MgAg₂SnTe₄ [I4̄]
functional: rev-vdW-DF2
formation energy: -0.27 eV per atom

Nb₈TeSe₃ [I4mm]
functional: r2SCAN+D3(BJ)-ATM
volume: 19.9 A^3/atom

Ge₃Si₇ [R3m]
functional: Tersoff (force field)
C44: 47.82 GPa
isotropic Poisson ratio (VRH): 0.251
Vickers hardness (empirical model): 8.196 GPa
longitudinal wave velocity of the polycrystalline aggregate: 7.014 km s⁻¹
transverse elastic wave velocity in the polycrystal: 4.047 km s⁻¹
θD from elastic constants: 486.7 K

Cu₂Ge [P6̄2m]
functional: DFT (PBEsol)
e-ph resistivity at room temperature (I ∥ ab): 15.77 μΩ-cm
phonon-limited electrical resistivity ρc at room temperature: 13.41 μΩ-cm
electron-phonon coupling constant λ: 0.437
electron mean free path at room temperature: 9.050 nm

gallium arsenide [P4₂/mnm], (001) in-plane biaxial strain of +3.6%
functional: r2SCAN meta-GGA
remark: without LO-TO splitting
ω_max(Γ): 267 cm^-1
experiment: unstrained GaAs (F-43m): highest zone-centre phonon 267.5 cm⁻¹ (zone-centre TO phonon)

KInS2 [P3m1]
functional: AM05
computed minimum direct band gap: 1.850 eV

InAl4NAs4 [Imm2]
functional: DFT (PBEsol)
mh* (harmonic average over directions): 0.196 m_0
shear modulus (VRH average): 39.15 GPa
Young's modulus (Voigt–Reuss–Hill average): 101.0 GPa
isotropic Poisson ratio (VRH): 0.290
Vickers hardness (empirical model): 5.912 GPa

Mn₂YBiO₆ [R3], in the Mg₂YBiO₆ lattice
functional: HISS
largest local spin magnetic moment μ_spin: 4.320 Bohr magnetons

γ-gallium selenide [R3m], ε_[11̄00] = +2%, uniaxial
functional: HSE06+D3
unit-cell parameter c: 24.32 angstrom
crystal density: 4.899 g/cm³
mean nearest-neighbour distance: 2.455 angstrom
d_min(Ga–first shell): 2.449 angstrom
distance from Ga to its farthest first-shell neighbor: 2.477 angstrom
average strain perpendicular to the loading direction: -0.766 %
experiment: unstrained GaSe (hexagonal, c = 23.86 polytype, R3m): a = 3.74, c = 23.86 Å; unstrained GaSe (phase not stated): density 5.03 g/cm³ (298 K)

V₄GaPb [P4/mmm]
functional: SevenNet-l3i5 (machine-learned potential)
remark: without LO-TO splitting
ω_max(Γ): 272 cm^-1

CdZn3Te4 [P-4m2]
functional: rSCAN
computed energy band gap: 1.46 eV

In₂AlBi₃ [Cm]
functional: r2SCAN meta-GGA
lowest optical-branch frequency at the BZ center (negative for an imaginary mode): 26.49 cm^-1

HfTiS2Se2 [C2/m]
functional: optB88-vdW
lowest optical-branch frequency at the BZ center (negative for an imaginary mode): -78.30 cm^-1

MgMnSe₂ [Cm]
functional: DFT (PBEsol)
remark: not the ground state
volume: 25.3 A^3/atom

TaWSe₃Te [Pm]
functional: HSE06+D3(BJ)
volume: 20.7 A^3/atom

ZrTi₂O [Cmmm]
functional: DFT (PBEsol)
mean density of states in a window of roughly ±0.4 eV centred on EF: 0.616 states/eV per atom